Calculated properties

TiH2 (space group I4/mmm), on the lattice of ZrH2 by DFT-r2SCAN → phonon-limited basal-plane resistivity at room temperature 41.08 micro-ohm cm, phonon-limited resistivity along the c axis at room temperature 39.81 micro-ohm cm, electron-phonon coupling constant λ 0.275, electronic MFP λe (T = 300 K) 5.400 nm [experimental value: unstrained TiH2 (Fm-3m): resistivity = 71 μΩ cm (polycrystal, 298 K, AC impedance at 10 Hz)]
anti-CdI2-type disilver monofluoride by DFT-PBEsol → phonon-limited basal-plane resistivity at room temperature 10.24 micro-ohm cm, phonon-limited resistivity along the c axis at room temperature 55.22 micro-ohm cm, electron-phonon coupling constant λ 0.272, electronic MFP λe (T = 300 K) 16.74 nm [experimental value: resistivity = 90.9 μΩ cm (in the basal plane, 295 K, conductivity, along metallic layers)]